Simulation summary

hafnium chromium nitride (HfCr$_{2}$N$_{3}$) (I4/mmm) by PET-OMat-S (machine-learned potential) -> cell volume per atom 10 Å³ per atom
hafnium molybdenum nitride (HfMoN$_{2}$) (P$\bar{3}$m1) by SevenNet-l3i5 (machine-learned potential) -> cell volume per atom 11 Å³ per atom
monoclinic HfO2 (P21/c), +1.5% biaxial strain in the (100) plane by GGA-PBE -> cell volume per atom 12 Å³ per atom [observed: unstrained HfO2 (P21/c): volume 11.53 Å³/atom (diffraction)]
scandium aluminum nitride (Sc$_{4}$Al$_{3}$N$_{7}$) (R$\bar{3}$m), biaxially strained by -2% in the (0001) plane by GGA-PBEsol -> cell volume per atom 10 Å³ per atom
cubic Co3PbN (Pm-3m, cubic) by GGA-PBEsol -> cell volume per atom 11 Å³ per atom
CdZnS2 (P-4m2) by GGA-PBE -> cell volume per atom 23 Å³ per atom
hafnium niobium nitride (HfNbN$_{2}$) (P4/mmm) by PET-OMat-S (machine-learned potential) -> cell volume per atom 11 Å³ per atom
CoNiAl5 (Cm) by MACE-MPA-0 (machine-learned potential) -> cell volume per atom 14 Å³ per atom
W$_{2}$S$_{3}$Se (Cm), at a pressure of 1 GPa by GFN1-xTB (tight binding) -> cell volume per atom 17 Å³ per atom
B2 ruthenium aluminide by BLYP -> cell volume per atom 14 Å³ per atom [observed: volume 13.39 Å³/atom (diffraction)]
gold (Fm$\bar{3}$m), at a pressure of 4 GPa by EAM (force field) -> cell volume per atom 16 Å³ per atom [observed: Au (Fm-3m) at ambient pressure: volume 16.96 Å³/atom (diffraction)]
intermetallic Gd$_{2}$Ru$_{3}$Ga$_{9}$ (Cmcm) by PBE+U -> cell volume per atom 17 Å³ per atom